formula & symmetry & system & theory & remark & result & measured \\
\hline
ScYTa$_2$O$_8$ & C2 & - & revPBE & - & hole mass (harmonic mean over directions) 2.132 m_e & - \\
Mo2N & I41/amd & -1% biaxial strain in the (001) plane & r2SCAN meta-GGA & - & density of states within about 0.2 eV of the Fermi level 0.671 states/eV per atom; energy relative to the unstrained cell 3.990 meV/atom; mean in-plane stress, positive in tension -5.078 GPa & - \\
Sr2TiSnO6 & P4/mmm & at 2.5 GPa & DFT (PBEsol) & - & volume 12.4 Å³/atom & - \\
Hf$_2$TiCrN$_4$ & P2/m & (100) plane strained biaxially by +3% & DFT (PBE) & - & density of states within about 0.2 eV of the Fermi level 0.487 states/eV per atom; spin polarisation near the Fermi level 1.72 %; largest spin moment on one atom 1.817 μB; energy relative to the unstrained cell 27.68 meV/atom; mean in-plane stress, positive in tension 13.72 GPa & - \\
Sc$_3$In$_2$N$_5$ & I4/mmm & - & DFT (PBEsol) & - & lattice constant a 3.213 Å; lattice constant c 22.79 Å; density 6.133 g/cm³; mean distance to the nearest neighbour 2.232 Å; shortest distance from Sc to its first shell of neighbours 2.185 Å; longest distance from Sc to its first shell of neighbours 2.294 Å & - \\
Ba$_2$TiSnO$_6$ & Pmm2 & uniaxial [001] strain of +1.6%, laterally clamped & DFT (PBE) & - & energy relative to the unstrained cell 1.656 meV/atom; uniaxial stress, positive in tension 2.509 GPa & - \\
PdNiGeSi & Pmn2$_1$ & (001) plane strained biaxially by +1.6% & CHGNet 0.3.0 (machine-learned potential) & - & energy relative to the unstrained cell 1.404 meV/atom; mean in-plane stress, positive in tension 0.921 GPa & - \\
hcp Ru & P63/mmc & +2.25% biaxial strain in the (0001) plane & PET-MAD-S 1.6 (machine-learned potential) & - & volume 14.0 Å³/atom & unstrained Ru (P63/mmc): volume 13.57 Å³/atom (diffraction) \\
ceria (CeO$_2$) & - & (111) plane strained biaxially by +2% & r2SCAN0 & - & calculated band gap 4.53 eV & unstrained CeO2 (Fm-3m): band gap 3.2 eV (bulk) \\
GeSi5 & P2/m & at 3 GPa & DFT (PBEsol) & - & longest distance from Ge to its first shell of neighbours 2.416 Å; change in volume -3.073 % & - \\
InCrBr$_3$ & P2$_1$/c & - & HSE06 hybrid DFT & - & calculated band gap 2.38 eV & - \\
GeSSe & - & 2D sheet & r2SCAN+rVV10 & doubtful: it includes the strain energy of another functional's geometry & formation energy -0.17 eV/atom & - \\